DFT results

r²SCANh run on NaCu11(PO4)4 in Cm, #8 finished: theoretical E_gap = 1.77 eV
HSE06 run on NaCl·2H2O in P21/c, #14 finished: theoretical E_gap = 6.63 eV
HSE06 run on KSCN in Pbcm finished: theoretical E_gap = 5.21 eV
r2SCAN run on titanite-type CaAlSiO4F finished: theoretical E_gap = 6.18 eV
HSE06 run on Bi8S3 in R-3m finished: theoretical E_gap = 0.00 eV
DD-RSH-CAM with spin-orbit coupling run on Mg2HgSe3 in Cc, #9 finished: theoretical E_gap = 2.67 eV
HSE06 run on Li2SnTeO6 in Pnn2, #34 finished: theoretical E_gap = 4.25 eV [experiment: band gap = 4.0 eV]
r²SCANh run on Cu16Mo8O31S in P1, #1 finished: theoretical E_gap = 1.96 eV
HSE06 run on BiNb3O9 in P21/m, #11 finished: theoretical E_gap = 3.44 eV
r2SCAN run on CoV2Se4 in C2/m finished: theoretical E_gap = 0.12 eV
HSE06 run on Tl3Sb2Cl9 in Pnma finished: theoretical E_gap = 3.26 eV
DD-RSH-CAM run on ScAl(BO3)2 in R-3 finished: theoretical E_gap = 8.70 eV
HSE06 run on KNa2BN2 in I4/mmm, #139 finished: theoretical E_gap = 3.09 eV
HSEsol run on Cs16PbHg7I8Br24 in Cm, #8 finished: theoretical E_gap = 3.10 eV
r2SCAN run on ScNbNi2Sn2 in R3m, #160 finished: theoretical E_gap = 0.54 eV
HSE06 run on hexagonal LiZnSb in P63mc finished: theoretical E_gap = 0.94 eV
r²SCANh run on Rb12Li5AuAl6H36 in R-3, #148, no spin finished: theoretical E_gap = 2.71 eV
r²SCANh run on InAl31Ge16S16 in P2, #3 finished: theoretical E_gap = 1.92 eV
HSE06 run on K2MgSnTe4 in I-42m, #121 finished: theoretical E_gap = 1.62 eV
HSE06 run on chalcopyrite AgAlSe2 in I-42d finished: theoretical E_gap = 2.30 eV [experiment: band gap = 2.55 eV (chalcopyrite)]
HSE06 run on CsNbN2 in Fd-3m, #227 finished: theoretical E_gap = 2.56 eV
r2SCAN run on Y2Ir2Ga in Immm, #71 finished: theoretical E_gap = 0.00 eV
r2SCAN run on AgZn2GaSe4 in I-42m finished: theoretical E_gap = 1.25 eV
HSE06 run on KGdTe2 in R-3m, #166 finished: theoretical E_gap = 1.94 eV
HSEsol run on NaSr3Be3(BO3)3F4 in R3m, #160 finished: theoretical E_gap = 6.74 eV
r2SCAN run on ordered AgTe0.5S1.5 in Cc, #9 finished: theoretical E_gap = 1.58 eV
r2SCAN run on Y2HfN3 in Immm finished: theoretical E_gap = 0.00 eV
DD-RSH-CAM with spin-orbit coupling run on ordered Ga0.75Al0.25P in I-42m, #121 finished: theoretical E_gap = 2.33 eV
HSE06 run on BaCa(O2)2 in C2/m finished: theoretical E_gap = 4.44 eV
HSE06 run on chalcopyrite CdSnP2 finished: theoretical E_gap = 1.17 eV [experiment: band gap = 1.2 eV]
DD-RSH-CAM with spin-orbit coupling run on AgMg2GaTe4 in I-42m finished: theoretical E_gap = 2.43 eV
HSE06 run on BeAl2GeN4 in I-42m, #121 finished: theoretical E_gap = 4.52 eV